L12 Pt3Ni (space group Pm-3m) by LDA => density of states within about 0.2 eV of the Fermi energy 1.631 states/eV per atom, spin polarisation near the Fermi level -40.40 %, maximum local spin moment 0.624 μB
ScTeCl, isolated sheet by PBEsol => harmonic mean of the directional hole effective masses 1.528 m_0
WMo5N6 (space group C2/m) by PBEsol => length of lattice vector a 14.71 Å, lattice constant b 2.827 Å, unit-cell edge length c 5.658 Å, ρ_calc 10.55 g/cm^3, average nearest-neighbor distance 2.153 Å, angle between the a and c axes of the conventional cell 90.02 deg
M'-LuTaO4 (space group P2/c) by PBEsol => ρ_calc 10.07 g/cm^3, average nearest-neighbor distance 1.967 Å, length of lattice vector a 5.028 Å, lattice constant b 5.332 Å, unit-cell edge length c 5.198 Å, angle between the a and c axes of the conventional cell 96.17 deg [experimental value: a = 5.237, b = 5.424, c = 5.058 Å (M'-type fergusonite, P2/a, ceramic, P2/a setting, powder XRD, on the paper's own axes); LuTaO4 (phase not stated): density = 9.75 g/cm³]
tetragonal LaYGa2O6 (space group P4/mmm), under 9 GPa by PBEsol => ΔV/V0 -4.073 %
tetragonal CePd2Si2 (space group I4/mmm) by PBE+U => magnetic moment per atom 0.00 Bohr magnetons per atom
Zr2AlC MAX phase (space group P63/mmc) by r²SCAN => density of states within about 0.2 eV of the Fermi energy 0.306 states/eV per atom
AlB2-type NbB2 by PBEsol => density of states within about 0.2 eV of the Fermi energy 0.326 states/eV per atom, average Fermi velocity 8.357 10⁵ m/s, isotropic shear modulus μ (Hill approximation) 217.5 GPa, Hill-averaged Young's modulus 526.5 GPa, elastic stiffness constant C11 614.6 GPa, elastic stiffness constant C12 130.6 GPa [experimental value: Young's modulus = 630 GPa]
Cu2O (space group Pn-3m), -1.2% biaxial strain in the (111) plane by rigid-ion Morse (force field) => E_strain 1.018 meV/atom, average in-plane normal stress (+ tensile, − compressive) -0.989 GPa
trigonal Al3As2Sb (space group P3m1), lattice parameters set to Ga3As2Sb values by PBE => average nearest-neighbor distance 2.519 Å, ⟨dNN⟩ (Al site, 4-fold coordination) 2.562 Å
orthorhombic BN (space group Fmm2), biaxially strained by +1.5% in the (010) plane by GW (G0W0 from PBE) => calculated bandgap energy 4.80 eV [experimental value: unstrained BN (hexagonal, P63/mmc): band gap = 6.0 eV (direct)]
gamma-Ge3N4 (space group Fd-3m), under uniaxial strain of +2% in the [110] direction, other dimensions fixed by PBE => calculated lowest direct bandgap 1.546 eV
orthorhombic PtSn4 (space group Ccce), +1.5% (001) biaxial strain, out-of-plane dimension fixed by rev-vdW-DF2 (remark: doubtful) => E_strain 4.742 meV/atom
Zr2NbAl9 (space group C2/m) by r²SCAN => ΔHf -0.49 eV per atom
monoclinic ordered CdSe0.25Te0.75 (space group Cm), Cm site ordering, fraction of unlike pairs = 46% by PBEsol => atomic volume 32.7 A^3/atom
CaTl2Si2 (space group P4mm), +1% biaxial strain in the (110) plane, other dimensions held by PBE => E_strain 1.424 meV/atom, average in-plane normal stress (+ tensile, − compressive) 0.694 GPa